Simulation summary

V$_{3}$Sn [Pm$\bar{3}$n]
functional: r²SCAN
Fermi velocity: 1.09 10⁵ m/s

TlI$_{5}$ [Immm]
functional: r2SCAN+rVV10
density: 5.23 g/cm³
cohesive energy: 1.78 eV/atom

YP$_{5}$O$_{14}$ [C2/c]
functional: r2SCAN, of the electrons alone, at long wavelengths
refractive index: 1.599
birefringence: 0.017

MgZrNi$_{2}$Bi$_{2}$ [Pmn2$_{1}$]
functional: r2SCAN+rVV10
density: 9.08 g/cm³
energy above competing phases: 17 meV/atom
cohesive energy: 4.19 eV/atom
states at Fermi level: 0.00 per eV per atom

BiF$_{5}$ [I4/m]
functional: r2SCAN, of the electrons alone, at long wavelengths
birefringence: 0.014
refractive index: 1.615

CsCd$_{2}$As$_{4}$ [I4/mmm]
functional: r²SCAN
density: 5.29 g/cm³
states at Fermi level: 0.33 per eV per atom

La2SnTe [R-3m]
functional: PBE
volume: 35 Å³/atom

CsCl-type NiSi
functional: PBEsol
ratio of the highest to the lowest resistivity by direction: 1.00
phonon-limited resistivity at 300 K along the best direction: 19.69 μΩ cm
resistivity at 300 K of a square wire 8 nm wide: 30.8 μΩ cm

RbBi$_{3}$O$_{4}$Cl$_{2}$ [P4/mmm]
functional: r2SCAN+rVV10
static dielectric constant: 25

LiBiSb$_{2}$ [P4/mmm], wavelength: 300, thickness: 10
functional: PBEsol
yellowness b*: 0.00
chroma C*: 0.00
share of sunlight that a flat surface absorbs: 9 %
transmittance of daylight through a film 10 nm thick: 27 %
width of the hyperbolic range of photon energy: 0.00 eV
contrast of the reflectance between polarisations at 300 nm: 16 points

Na$_{4}$Bi$_{2}$Te [I4/mmm]
functional: optB86b-vdW
volume: 30 Å³/atom

Na$_{2}$PdTeSe [Cmc2$_{1}$]
functional: r²SCAN
volume: 25 Å³/atom

Cs2KWO3F3 [R3m]
functional: HSE06
calculated band gap: 6.1 eV

cubic perovskite LaGaO$_{3}$
functional: HSE06
calculated band gap: 4.7 eV
expt.: LaGaO3 (Pnma): band gap = 4.4 eV

NiMnO$_{2}$ [R$\bar{3}$m]
functional: derived from harmonic phonons (r2SCAN+U, with PBE+U's Born charges)
harmonic heat capacity per volume at 298 K by r2SCAN+U: 3.45 MJ/(m³·K)

Sr$_{2}$ErGa$_{2}$ [P4/mbm]
functional: r²SCAN
remark: 4f moments left out
magnetic moment: 0.0 μB/atom

Lu$_{2}$CdIn$_{4}$Sn [I4/mmm]
functional: r2SCAN+rVV10
magnetic moment: 0.0 μB/atom

Tl$_{3}$BiF$_{6}$ [R3]
functional: r2SCAN+rVV10
volume: 20 Å³/atom

TaNb2GaC2 [P63/mmc]
functional: r²SCAN
formation energy: -0.7 eV/atom

RbCl5 [Cm]
functional: r2SCAN, of the electrons alone, at long wavelengths
birefringence: 0.917
refractive index: 1.869

RbSnF$_{3}$ [R3m]
functional: HSE06
calculated least direct gap: 4.55 eV

GaAsO$_{4}$ [I$\bar{4}$]
functional: r²SCAN
density: 3.57 g/cm³
energy above competing phases: 15 meV/atom
cohesive energy: 4.48 eV/atom
expt.: GaAsO4 (hexagonal, P3121): density = 4.2 g/cm³ (calculated from X-ray cell)

Li$_{3}$AlBr$_{6}$ [R3]
functional: r2SCAN+rVV10
calculated band gap: 4.3 eV

Th$_{4}$Si$_{3}$Te$_{2}$ [P$\bar{3}$m1]
functional: r²SCAN
formation energy: -1.1 eV/atom